formula & space group & case & observed & method & computed smallest valence-to-conduction band gap at the same k-point [eV] \\
\hline
Ba2CaTi3O9 & P4/mmm & +0.5% biaxial strain in the (001) plane & - & vdW-DF-C09 & 2.003 \\
Sr$_2$ZrTiO$_6$ & Amm2 & - & - & r2SCAN & 3.527 \\
Rb$_2$Se & P6$_3$/mmc & at 0.5 GPa & - & HSE06@PBE & 2.463 \\
LaAgTa$_2$O$_7$ & I$\bar{4}$m2 & -3% uniaxial strain along [110] & - & optB88-vdW & 1.349 \\
WMoS$_2$Te$_2$ & - & atomically thin sheet, +2.4% biaxial strain in its plane & - & PBEsol & 1.175 \\
Pb$_2$SbNbO$_6$ & Amm2 & - & - & HSE06@PBE & 3.171 \\
MgCl$_2$ & - & atomically thin sheet & - & PBE & 5.995 \\
CdZn3O4 & P3m1 & - & CdZn3O4 (alloy, P63mc): band gap = 2.46 eV (film, near-band-edge luminescence) & PBE+U & 0.434 \\
HgZnSe2 & R3m & +2% biaxial strain in the (0001) plane & - & r2SCANh & 0.793 \\
m-ZrO$_2$ & - & -1.5% biaxial strain in the (001) plane & unstrained ZrO2 (monoclinic, P21/c): smallest direct gap = 5.3 eV (electron energy loss spectroscopy) & HSE06@PBE & 5.699 \\
cubic SbK3 & Fm-3m & - & band gap = 1.4 eV (cubic, p-type) & GW (G0W0@PBE) & 1.406 \\
2H-SiC & P63mc & -1% uniaxial strain along [1-100] & unstrained SiC (cubic, F-43m): smallest direct gap = 6.0 eV (300 K) & LDA & 3.900 \\